Simulation summary

CaTa2O6 (P4/mmm)
functional: revTPSS
remark: doubtful
hole mass (harmonic mean over directions): 1.465 m_e

CaF₂ (Fm3̄m), +1.5% biaxial strain in the (110) plane
functional: DFT-LDA
volume: 13 Å³ per atom
measured: unstrained CaF2 (Fm-3m): volume = 13.58 Å³/atom (diffraction)

alpha-CsPbBr₃, -4.5% uniaxial strain along [001]
functional: PET-OMAD-S (machine-learned potential)
volume: 39 Å³ per atom
measured: unstrained CsPbBr3 (Pm-3m): volume = 40.45 Å³/atom (diffraction)

AgGaSTe (Ima2), at 4.5 GPa
functional: HISS+SOC
computed smallest direct gap: 1.649 eV
hole mass (harmonic mean over directions): 0.623 m_e